First-principles data

PET-MAD-S 1.6 (machine-learned potential) gives ordered W0.375Mo0.625N (space group No. 187) (at 8 GPa) a mean atomic volume of 9.8 Å^3/atom. DFT (PBE) gives LiAgGeS3 (space group No. 4) a mean atomic volume of 21.9 Å^3/atom. DFT (r2SCAN) predicts that hexagonal close-packed Ti has a mean atomic volume of 17.3 Å^3/atom. Experimentally, Ti (P63/mmc) has a volume of 17.66 Å³/atom (diffraction). DFT (r2SCAN) gives BaBi2 (space group No. 63) a mean atomic volume of 37.8 Å^3/atom. DFT (PBEsol) gives TiIrCo2 (space group No. 123) (+1% biaxial strain in the (110) plane) a mean atomic volume of 12.2 Å^3/atom. MACE-MPA-0 (machine-learned potential) predicts that IrCuAl (space group No. 47) has a mean atomic volume of 16.5 Å^3/atom. MACE-MPA-0+D3(BJ) (machine-learned potential) gives Zn3H4O5 (space group No. 164) a mean atomic volume of 8.6 Å^3/atom. EAM (force field) gives MgAg6 (space group No. 139) a mean atomic volume of 17.8 Å^3/atom. MACE-MPA-0+D3(BJ) (machine-learned potential) gives ordered SnS0.5Se1.5 (space group No. 164) a mean atomic volume of 24.9 Å^3/atom. DFT (r2SCAN) gives AgBi3 (space group No. 65) a mean atomic volume of 28.6 Å^3/atom. SevenNet-0 (machine-learned potential) gives ordered Cd0.5Hg0.5Se (space group No. 115) (at 1 GPa) a mean atomic volume of 29.8 Å^3/atom. PET-OMat-S (machine-learned potential) predicts that Hf2TiNbN4 (space group Pmmm) (+2% biaxial strain in the (100) plane) has a mean atomic volume of 11.3 Å^3/atom. PBE+D4 predicts that ordered InP0.8As0.2 (space group No. 119) (-0.75% biaxial strain in the (001) plane) has a mean atomic volume of 26.2 Å^3/atom. DFT (PBEsol) gives Ca2ScNbO6 (space group No. 123) a mean atomic volume of 12.7 Å^3/atom. PBE+D3(BJ) gives SbB7N8 (space group Imm2) a mean atomic volume of 10.1 Å^3/atom. MACE-MPA-0 (machine-learned potential) predicts that Ga2AlP2Sb (space group No. 156) has a mean atomic volume of 23.7 Å^3/atom. DFT (PBE) predicts that CdHfO3 (space group Cm) has a mean atomic volume of 12.9 Å^3/atom. SevenNet-0 (machine-learned potential) gives Ta3AlC2 MAX phase a mean atomic volume of 13.4 Å^3/atom. Measurements on it find a volume of 13.32 Å³/atom (293 K, diffraction). DFT (PBE) gives TaSbO5 (space group No. 6) a mean atomic volume of 14.1 Å^3/atom. DFT (LDA) predicts that La2RuAlO6 (space group No. 123) (at 16 GPa) has a mean atomic volume of 10.5 Å^3/atom. DFT (PBEsol) predicts that PbGeSSe (space group No. 31) has a mean atomic volume of 23.9 Å^3/atom. MACE-MPA-0 (machine-learned potential) gives HfRhGe (space group No. 189) (-2% uniaxial strain along [0001]) a mean atomic volume of 16.5 Å^3/atom. DFT (LDA) gives 1T-NbSe2 (space group No. 164) a mean atomic volume of 20.2 Å^3/atom. Experimentally, NbSe2 (P-6m2) has a volume of 21.56 Å³/atom (diffraction). DFT (PBEsol) predicts that KScTi2O6 (space group Pmm2) (at 10 GPa) has a mean atomic volume of 11.4 Å^3/atom. DFT (PBEsol) predicts that GaAlN2 (space group R-3m) has a mean atomic volume of 8.8 Å^3/atom. DFT (PBEsol) gives Pt3Zn3Sn2 (space group No. 187) a mean atomic volume of 16.5 Å^3/atom. DFT (PBE) predicts that ZrTaCoSi2 (space group No. 119) has a mean atomic volume of 16.0 Å^3/atom. DFT (PBE) gives Y2ScAlN4 (space group No. 25) a mean atomic volume of 14.5 Å^3/atom. PET-MAD-S 1.6 (machine-learned potential) gives Na4BaS2I2 (space group No. 123) a mean atomic volume of 34.3 Å^3/atom. DFT (r2SCAN) gives ZnAl2O4 spinel (space group No. 227) a mean atomic volume of 9.4 Å^3/atom. When it is measured, the volume is 9.46 Å³/atom (diffraction). DFT (r2SCAN) gives B2NP (space group No. 164) a mean atomic volume of 7.7 Å^3/atom. PET-MAD-S 1.6 (machine-learned potential) predicts that AuAlTe2 (space group R-3m) has a mean atomic volume of 24.4 Å^3/atom.